| Compound | Symmetry | System | Theory | Mean atomic volume [Å^3/atom] | experimental value |
|---|---|---|---|---|---|
| triclinic BeZnGe2P2As2 | P1 | - | PBEsol | 19.6 | - |
| MgCdO2 | R-3m | - | MACE-MPA-0 (machine-learned potential) | 11.6 | - |
| orthorhombic Mn4ZnAl | Cmmm | - | r²SCAN | 11.3 | - |
| RbLiSeO4 | F-43m | - | r²SCAN | 18.7 | - |
| tetragonal Sr2Ir2GaSn | P4mm | - | PBEsol | 24.0 | - |
| tetragonal CoNi2AgAl4 | P4/mmm | - | HISS+SOC | 12.6 | - |
| cubic Sr3AsBr3 | Pm-3m | - | HSE06 | 35.1 | - |
| CaMg2Pt3 | P4/mmm | - | PET-OMat-S (machine-learned potential) | 17.4 | - |
| orthorhombic TiNbRu3Ga | Amm2 | [001] axis strained uniaxially by +3% | r²SCAN | 14.7 | - |
| monoclinic Fr6H2BrCl3 | Cm | - | r2SCAN+SOC | 43.0 | - |
| orthorhombic ZrRhPdAu | Pmmm | [010] axis strained uniaxially by +1.6% | PBEsol | 16.0 | - |
| Pb4SSe3 | P4/mmm | - | HSE06 | 28.7 | - |
| trigonal BaMg5P4 | P-3m1 | - | r2SCAN+SOC | 22.2 | - |
| orthorhombic Ti6Mn3Al2Tl | Cmmm | - | r²SCAN | 15.1 | - |
| monoclinic LiSeSbS | Pm | - | PET-OMat-S (machine-learned potential) | 23.9 | - |
| trigonal ordered In0.25Al0.75Sb0.25As0.75 | P3m1 | -3% (10-10) biaxial strain | N12 | 24.2 | - |
| trigonal TlNaAg2Se2 | P-3m1 | - | r²SCAN | 24.3 | - |
| ScZrRuRh | P4mm | - | vdW-DF3-opt2 | 16.8 | - |
| orthorhombic YGa | Cmcm | - | PET-MAD-S 1.6 (machine-learned potential) | 24.0 | volume = 23.79 Å³/atom (diffraction) |
| HgMg5S4Te2 | R3 | - | r²SCAN | 26.5 | - |
| trigonal TeBiI | P3m1 | - | LDA | 36.2 | - |
| LaFBrI | R3m | - | rVV10 | 29.3 | - |
| Ga2BP3 | P3m1 | -0.75% biaxial strain in the (0001) plane | PBEsol | 16.9 | - |
| cubic Sr2TlTaO6 | Fm-3m | - | PBEsol | 14.3 | - |
| rhombohedral ordered Mg0.5Cd0.5S | R3m | - | PET-OMAD-S (machine-learned potential) | 23.6 | - |
| orthorhombic Ta3Rh5 | Amm2 | - | PBEsol | 14.9 | - |
| orthorhombic Mn3B4 | Immm | - | MACE-MPA-0 (machine-learned potential) | 7.5 | volume = 8.24 Å³/atom (diffraction) |
| trigonal TiNbP2 | P-3m1 | - | HSE06 | 15.5 | - |
| CaAg2InS4 | I-42m | - | vdW-DF-cx | 21.6 | - |
| tetragonal La3LuAu4O4 | I4mm | - | r2SCAN+D3(BJ) | 19.4 | - |
| tetragonal Hf2PdSb3 | P-4m2 | - | PET-OMat-S (machine-learned potential) | 22.3 | - |
| trigonal Sc2Te3 (scandium sesquitelluride) | P-3m1 | - | rev-vdW-DF2 | 30.3 | Sc2Te3 (Fddd): volume = 29.41 Å³/atom (298 K, diffraction) |